Formula, Space group, Case, measured, Theory, Remark, Result
tetragonal SrMoO4, -, +1.5% (001) biaxial strain, "unstrained SrMoO4 (I41/a): volume = 14.64 Å³/atom (298 K, diffraction)", PET-MAD-S 1.6 (machine-learned potential), -, average volume per atom 15 Å³ per atom
KAs4O6Br, "P6/mmm, no. 191", using the KAs4O6Cl cell parameters, -, HSE06, -, computed minimum vertical band gap 4.594 eV
WGe, "P4/nmm, no. 129", -, -, LDA, -, minimum optical phonon frequency ω_min at the Γ point (imaginary modes negative) 143.2 1/cm
MoSTe, "R3m, no. 160", +1% (0001) biaxial strain, -, rev-vdW-DF2, -, computed electronic band gap 0.4 eV
FePd2Cu, "P4/mmm, no. 123", -1.5% strain applied along the [001] axis, -, EAM (force field), -, average volume per atom 13 Å³ per atom
Au2Ga2S3Se, "C2, no. 5", -, -, r2SCAN+rVV10, -, computed minimum vertical band gap 1.187 eV
CsRbAu2Cl2F4, Cm, -, -, HSEsol, -, computed electronic band gap 2.6 eV
rutile VO2, P42/mnm, at 10 GPa, -, WC, -, density of states within about 0.2 eV of the Fermi energy 0.496 states/eV per atom; electron spin polarization in an energy window around E_F 79.81 %; largest local magnetic moment (spin contribution) 0.869 μB
Sc2O3, "P63/mmc, no. 194", -, Sc2O3 (Ia-3): volume = 11.80 Å³/atom (diffraction), BLYP, -, average volume per atom 13 Å³ per atom
Zn2ScAl3O8, "R-3m, no. 166", using the Zn2ScGa3O8 cell parameters, -, SG4, -, computed electronic band gap 3.1 eV
LaNi4Ge, "Cmmm, no. 65", -, -, LDA, -, enthalpy of formation -0.5 eV/atom
NbAu4, "I4/m, no. 87", "ε = -2.4% along [001], all other strain components zero", -, WC, -, density of states within about 0.2 eV of the Fermi energy 0.950 states/eV per atom
ScGe2SbSeS4, Cm, -, -, HSE06, -, average volume per atom 24 Å³ per atom
Sr3Ga2SnSi, "Imm2, no. 44", sheared by +1.5% between the [001] and [100] axes, -, r2SCAN, -, average nearest-neighbor distance 2.876 angstrom; d_min(Sn–first shell) 2.660 angstrom; maximum distance from Sn to its first-shell neighbors 2.671 angstrom
ZnGa2SeSTe2, P1, -1% biaxial strain in the (100) plane, -, PBEsol, doubtful, average electronic part of the relative permittivity 9.256; zero-frequency electronic refractive index (directional average) 3.042
Al2CO, "R-3m, no. 166", "+3% equibiaxial strain in (11-20), other strain components zero", -, MACE-MPA-0 (machine-learned potential), without LO-TO splitting, top zone-centre optical mode 596 1/cm